- CCl3F3Si (C2/m, no. 12), under 2 GPa pressure: HSE06+D3 longest distance from F to its first shell of neighbours 1.353 Å
- La8P4Se2S (C2/m, no. 12), -0.8% uniaxial deformation along [010]: HSE06 calculated band gap 0.00 eV
- ZrTiSi (I4/mmm, no. 139): PBEsol (remark: without LO-TO splitting) highest zone-center phonon 346 cm-1
- ordered LiTa0.5Nb0.5O3 (Imm2, no. 44): AM05 calculated band gap 2.56 eV
- PbLiSeF (P4/nmm): WC elastic constant C33 65.70 GPa, elastic constant C44 25.46 GPa, Poisson's ratio (Hill average) 0.303, longitudinal speed of sound in a polycrystal 3.527 km/s, transverse speed of sound in a polycrystal 1.876 km/s, elastic Debye temperature 235.0 K
- MoPt2 (Immm, no. 71), biaxially strained by -2% in the (010) plane: optB88-vdW density of states within about 0.2 eV of the Fermi level 0.621 states/eV per atom, mean Fermi velocity 5.410 10⁵ m/s
- ordered Mg0.6Hg0.4Se0.2Te0.8 (R3m, no. 160), biaxially strained by -2% in the (0001) plane: r2SCAN electron effective mass 0.10 m_e
- C34H24S2 (C2/c, no. 15): rVV10 formation energy -0.05 eV/atom
- Fe5Si (P-3m1), -0.5% biaxial strain in the (0001) plane: PBEsol volume 10.6 Å³/atom
- Cs2TaOBr5 (I4mm, no. 107): r2SCAN calculated smallest direct gap 2.345 eV
- K2Li4UO6 (P-3m1, no. 164): r2SCAN volume 13.6 Å³/atom [experiment: volume = 13.64 Å³/atom (diffraction)]
- V4TiC5 (R-3m), at 3 GPa: HSE06 density of states within about 0.2 eV of the Fermi level 0.224 states/eV per atom
- HgBe7S5Se3 (P3m1): WC volume 16.5 Å³/atom
- wurtzstannite Cu2HgGeS4: HSE06 longest distance from Ge to its first shell of neighbours 2.237 Å
- BaMg2Si2O7 (C2/c, no. 15), biaxially strained by +4.5% in the (001) plane: r2SCAN longest distance from Mg to its first shell of neighbours 2.667 Å, strain normal to the (001) plane -2.888 %
- PuPd2Si2 (I4/mmm, no. 139), (110) biaxial strain, ε_∥ = +2.4%, ε_⊥ = 0: PBEsol calculated band gap 0.00 eV
- Cu2B2S3Se (C2), C2 order with 42% unlike pairs: HSE06 formation energy -0.40 eV/atom
- SrSbAsO6 (P-31m, no. 162): LDA energy relative to the P312 order 24.14 meV/atom
- Ba2SBr2 (R-3m), on the lattice of Pb2SBr2: evGW0@r2SCAN calculated smallest direct gap 4.909 eV
- ZrRuCoAl (F-43m, no. 216): r2SCAN-L volume 14.6 Å³/atom
- Ti3MoRu3Co (P4mm, no. 99), biaxially strained by +3% in the (100) plane: LDA density of states within about 0.2 eV of the Fermi level 0.728 states/eV per atom, spin polarisation near the Fermi level -14.23 %, largest spin moment on one atom 0.925 μB
- WVO4 (I41md): r2SCAN formation energy -2.38 eV/atom
- La2TbAg (I4/mmm, no. 139): PBEsol formation energy -0.11 eV/atom
- TaIrCoZn (F-43m, no. 216): HSE06 magnetic moment 0.25 μB/atom
- Ag2ZnSnSe3Te (Cm): PBEsol shear modulus (Hill average) 15.25 GPa, Young's modulus (Hill average) 41.73 GPa, Poisson's ratio (Hill average) 0.368, longitudinal speed of sound in a polycrystal 3.525 km/s, transverse speed of sound in a polycrystal 1.609 km/s, elastic Debye temperature 180.1 K
- Ta7Ni (I4/mmm), at 4.5 GPa: PET-MAD-S 1.6 (machine-learned potential) volume 16.6 Å³/atom
- Y3Ru2Pb (P4/mmm, no. 123): HSE12s+SOC density of states within about 0.2 eV of the Fermi level 0.471 states/eV per atom
- MoPb2S4Se2 (P-3m1): rev-vdW-DF2 (remark: doubtful: it relaxed to a cell whose proportions differ from the given one's by over 8%) volume 22.6 Å³/atom
- Ca4N4ClF (C2, no. 5): SevenNet-l3i5 (machine-learned potential) formation energy -1.39 eV/atom
- LiNbO3-type zinc metagermanate, biaxially strained by -1.6% in the (11-20) plane: HSE06 calculated band gap 3.87 eV
- ordered Cd0.2Zn0.8S0.6Se0.4 (I-4m2, no. 119): PET-MAD-S 1.6 (machine-learned potential) elastic constant C44 34.37 GPa, Poisson's ratio (Hill average) 0.320, longitudinal speed of sound in a polycrystal 4.617 km/s, transverse speed of sound in a polycrystal 2.375 km/s, elastic Debye temperature 283.3 K
- TiSnPt10P2 (I4/mmm, no. 139): PET-MAD-S 1.6 (machine-learned potential) elastic constant C44 45.49 GPa, Poisson's ratio (Hill average) 0.364, longitudinal speed of sound in a polycrystal 4.038 km/s, transverse speed of sound in a polycrystal 1.867 km/s, elastic Debye temperature 250.9 K